According to DFT-PBEsol, tetragonal CrTeMo$_2$O$_{12}$ in I4mm (remark: doubtful: it includes the strain energy of another functional's geometry) has a formation energy of -1.3 eV per atom.
At the PW91 level, β-brass (ZnCu) in Pm-3m shows an electronic density of states near the Fermi level (within about 0.2 eV) of 0.244 states/eV per atom, a Fermi velocity averaged over the Fermi surface of 13.06 10⁵ m/s, a Voigt–Reuss–Hill shear modulus of 40.92 GPa and an E$_{Hill}$ of 110.0 GPa. Experiment gives it a shear modulus of 36.9 GPa (298 K, Hill average of single-crystal elastic constants, ultrasonic). Experiment gives ZnCu (bcc) a Young's modulus of 98.067 GPa (polycrystal).
According to SevenNet-0 (machine-learned potential), monoclinic TiMo$_2$SnTe$_8$ in C2/m has a Voigt–Reuss–Hill shear modulus of 5.30 GPa and an E$_{Hill}$ of 14.48 GPa.
At the r2SCAN+rVV10 level, CdI2-type titanium(IV) telluride shows a formation energy of -0.8 eV per atom. In experiments on it, the formation enthalpy is -50.9 kcal/mol.
According to DFT-PBEsol, monoclinic CoRuGeSi in Pm (remark: doubtful: it includes the strain energy of another functional's geometry) has a formation energy of -0.4 eV per atom.
According to DFT-PBE, cinnabar-type cadmium(II) telluride (-0.75% equibiaxial strain in (0001)) has an E$_{strained}$ − E$_{unstrained}$ of 0.686 meV per atom and an avg. in-plane stress (+ = tension) of -0.404 GPa.
According to PET-MAD-S 1.6 (machine-learned potential), cubic InS (indium(II) sulfide) in Pm$\bar{3}$m has a mean atomic volume of 21 A^3/atom. Measurements on InS (Pnnm) find a volume of 23.29 Å³/atom (diffraction).
According to DFT-PBE, trigonal HfMoN$_2$ in P$\bar{3}$m1 (-1.6% equibiaxial strain in (11$\bar{2}$0)) has a mean atomic volume of 11 A^3/atom.